Calculated properties

crystal, space group, system, method, remark, result, experimental value
SrIrCuZn, R3m, -1% uniaxial strain along [1-100], mBEEF, -, mean density of states in a window of roughly ±0.2 eV centred on E_F 0.418 states/eV per atom; mean carrier speed at the Fermi energy 5.017 10⁵ m/s, -
cubic Mo1 Nb1, Fd3̄m, -, LAK, -, V/N 17.6 Å^3/atom, -
cubic copper selenophosphate (Cu₃PSe₄), P4̄3m, (001)-plane biaxial strain: -1%, PBEsol, -, lowest optical-branch frequency at the BZ center (negative for an imaginary mode) 56.16 cm⁻¹, -
triclinic Al1 Ga1 Se1 Te3 Zn1, P1, -, HSE06, -, calculated band gap 2.24 eV, -
tetragonal F2 Fe2 O1 S2 Sr2, I4/mmm, -, r²SCAN, -, a 4.018 angstrom; lattice parameter c 18.05 angstrom; ρ 4.617 g cm⁻³; mean nearest-neighbor separation 2.347 angstrom, "a = 4.036, c = 17.991 Å (tetragonal layered oxychalcogenide, 300 K, neutron powder diffraction)"
tetragonal Mg1 Rh3 V2, P4/mmm, in the MgTi₂Rh₃ lattice, HISS, -, calculated band gap 0.00 eV, -
monoclinic La1 Na1 S1 Se1, C2/m, -, LDA, -, formation energy per atom -1.83 eV per atom, -
La2InTe, Cmcm, -, LDA, -, V/N 31.7 Å^3/atom, -
tetragonal Li1 Na1 Rb2 S2, P4̄m2, in the K₂NaLiS₂ lattice, PET-OMat-S (machine-learned potential), without LO-TO splitting, highest phonon wavenumber at q = 0 (without LO–TO splitting) 310 cm⁻¹, -
Al4BNP4, R3m, -, HSE06, -, V/N 16.5 Å^3/atom, -
trigonal S5 Se1 V3, P3m1, -, r2SCAN+D3(BJ)-ATM, -, formation energy per atom -1.07 eV per atom, -
monoclinic Ge3 S1 Se2 Y6, C2/m, (001)-plane biaxial strain: -0.75%, SevenNet-l3i5 (machine-learned potential), without LO-TO splitting, highest phonon wavenumber at q = 0 (without LO–TO splitting) 197 cm⁻¹, -